First-principles data

compound; space group; theory; result; measured
SrCdS2; R-3m; r²SCAN; net magnetization 0.00 μ_B/atom; -
lead(II) iodide (PbI₂); P2₁/m, No. 11; r²SCAN+rVV10; "minimum optical vibrational frequency 29 cm^-1; frequency of the highest phonon mode 117 cm^-1"; -
Pd₂Ga₃; P3̄m1, No. 164; r²SCAN; average volume per atom 16.2 Å3/atom; -
strontium niobium oxynitride (SrNbO₂N); P4mm, No. 99; a learned potential, harmonic, on a structure that the potential relaxed and DFT didn't; "minimum optical mode frequency at Γ from a machine-learning force field (MLFF, imaginary modes negative) 143 cm^-1; maximum phonon frequency at Γ from a machine-learned interatomic potential (no NAC) 809 cm^-1; lowest phonon frequency at cell-doubling wavevectors from a machine-learning potential (negative if imaginary) -62 cm^-1; MLIP minimum phonon frequency ω_min (negative if imaginary, otherwise 0) -62 cm^-1; MLIP maximum phonon frequency 972 cm^-1"; -
Bi2GeTeSe3; R3m; r²SCAN+rVV10; "crystal density 7.17 g/cm3; ΔE vs. competing phases 44 meV atom⁻¹; cohesive energy (E_coh) 3.13 eV atom⁻¹"; -
K2Sn(BO3)2; R-3m; HSE06, on the structure from r²SCAN; optical dielectric constant ε∞ calculated with HSE06 2.74; -
Y2GeTe7; Cmm2; r²SCAN+D4, for the best-conducting or the mean polarisation; first plasmon energy Ep (best-conducting or mean polarisation) 16.91 eV; -
TlCrS₂; R3m, No. 160; r²SCAN+rVV10; net magnetization 0.75 μ_B/atom; TlCrS2 (phase not stated): saturation moment per atom 0.497 μB (powder, 3 K)
CuSbSe2; Cmc21; r²SCAN+rVV10; average volume per atom 24.3 Å3/atom; -
NbS₂Cl₂; P1̄, No. 2; r²SCAN+D4; formation enthalpy -1.28 eV atom⁻¹; -
Bi₂AsS₂; C2/m, No. 12; optB86b-vdW; "crystal density 7.21 g/cm3; ΔE vs. competing phases 25 meV atom⁻¹"; -
L12 PdAu₃; -; r²SCAN; net magnetization 0.00 μ_B/atom; -
TiHg; P4/nmm; GGA-PBE; formation enthalpy -0.03 eV atom⁻¹; -
Ba₂PdO₃; Immm, No. 71; r²SCAN; average electron effective mass 0.46 m_e; -
GaAlO₃; R3̄, No. 148; DD-r²SCANH with spin-orbit coupling; calculated band-gap energy 7.69 eV; GaAlO3 (alloy, R-3c): band gap 6.45 eV (film, XPS energy-loss onset)
NaSrP; P6₃/mmc, No. 194; r²SCAN+rVV10; "crystal density 3.16 g/cm3; cohesive energy (E_coh) 3.12 eV atom⁻¹"; -